## CdCl<sub>3</sub>Li (Pm-3m)
GGA-PBEsol results
remark: without LO-TO splitting
highest phonon wavenumber at q = 0 (without LO–TO splitting): 273 cm⁻¹

## Br<sub>3</sub>FNa<sub>4</sub> (Pm-3m)
SCAN+rVV10 results
electron band mass: 0.38 m_e

## Rb2MoO2S2 (C2/c)
LDA results
remark: doubtful: it includes the strain energy of another functional's geometry
ΔE<sub>f</sub>: -1.8 eV atom⁻¹

## CdCu<sub>2</sub>S<sub>4</sub>Ti (I-42m), uniaxially strained by -0.5% along [100]
GGA-PBEsol results
remark: without LO-TO splitting
highest phonon wavenumber at q = 0 (without LO–TO splitting): 413 cm⁻¹

## AlNi (Pmmn)
GGA-PBEsol results
volume per atom: 12 Å³/atom
experimental value: AlNi (Pm-3m): volume = 11.96 Å³/atom (diffraction)

## BGaInP<sub>3</sub> (P6<sub>3</sub>mc), biaxial ε<sub>∥</sub> = -2%, (0001) plane
PET-OMAD-S (machine-learned potential) results
E<sub>strain</sub>: 7.876 meV/atom
⟨σ<sub>∥</sub>⟩ (tension positive): -3.456 GPa

## CdHg3Te4 (R3m)
r²SCAN results
volume per atom: 35 Å³/atom

## Al<sub>4</sub>As<sub>3</sub>Ga<sub>2</sub>P<sub>3</sub> (Pmm2)
GGA-PBEsol results
frequency of the lowest Γ-point optical mode (negative values denote imaginary frequencies): 58.41 cm⁻¹